Computed values

- BiCdPRa (space group P4/nmm, #129): r2SCAN+rVV10 atomic volume 30.7 Å^3/atom
- C2O2Tl (space group C2/m, #12): r2SCAN meta-GGA atomic volume 15.8 Å^3/atom
- Si3P2 (space group C2/m): r2SCAN meta-GGA atomic volume 21.1 Å^3/atom
- CaS2Sn (space group Pm, #6): r2SCAN+rVV10 atomic volume 23.7 Å^3/atom
- CaFGe (space group R-3m, #166): r2SCAN meta-GGA atomic volume 18.3 Å^3/atom
- CsMo2O8Y (space group P2/c, #13): HSE06 hybrid DFT atomic volume 16.6 Å^3/atom
- B2O10P2Th (space group P2/c, #13), no spin: r2SCAN meta-GGA atomic volume 13.9 Å^3/atom
- SrHF (space group Pnma): optB86b-vdW atomic volume 15.2 Å^3/atom
- CsLa2CuSe4 (space group Cmcm): r2SCAN meta-GGA atomic volume 30.5 Å^3/atom [expt.: volume 29.83 Å³/atom (diffraction)]
- Pd3P2S8 (space group P-3m1): HSE06+D3 atomic volume 21.8 Å^3/atom [expt.: volume 22.54 Å³/atom (diffraction)]
- FK (space group Cmcm, #63): r2SCAN meta-GGA atomic volume 17.4 Å^3/atom [expt.: FK (Fm-3m): volume 19.11 Å³/atom (diffraction)]
- As2Si2Te (space group Imm2, #44): HSE06 hybrid DFT atomic volume 25.1 Å^3/atom
- C2O5Ti (space group Imm2, #44): r2SCAN+rVV10 atomic volume 12.6 Å^3/atom
- As4BaPd3 (space group P6/mmm, #191): r2SCAN meta-GGA atomic volume 25.2 Å^3/atom
- Hg2AsCl (space group Pmma): r2SCAN+rVV10 atomic volume 28.9 Å^3/atom
- Li2PbSn2 (space group I4/mmm, #139): r2SCAN+rVV10 atomic volume 22.4 Å^3/atom
- Na4Cr2O8·3H2O (space group Fdd2, #43): r2SCAN meta-GGA atomic volume 11.0 Å^3/atom
- P2Ru2Tb (space group I4/mmm, #139): r2SCAN meta-GGA atomic volume 15.6 Å^3/atom
- Ca2Pt2Ge (space group Immm): DFT (PBE) atomic volume 21.5 Å^3/atom
- AgCl6LaPb (space group P3, #143): r2SCAN+rVV10 atomic volume 23.9 Å^3/atom
- B3NaO5 (space group I-42d, #122): r2SCAN meta-GGA atomic volume 13.5 Å^3/atom [expt.: B3NaO5 (P21/c): volume 11.12 Å³/atom (diffraction)]
- BiHNbTe (space group R3m, #160): r2SCAN meta-GGA atomic volume 21.6 Å^3/atom
- SrWO4 (space group P6222): r2SCAN meta-GGA atomic volume 20.4 Å^3/atom
- LiP3Si2 (space group Cc, #9): r2SCAN meta-GGA atomic volume 18.9 Å^3/atom